First-principles data

When MnC18N5H16O4 (P-1, No. 2) is calculated with rVV10 (remark: doubtful), the effective mass of electrons is 3.07 mₑ.
We ran PET-OMAD-S (machine-learned potential) on TaGe2 (Pnma, No. 62) (under uniaxial strain of +1.5% in the [100] direction) and found that its mean atomic volume is 16.7 Å³/atom. When unstrained TaGe2 (P6222) is measured, the volume is 15.79 Å³/atom (diffraction).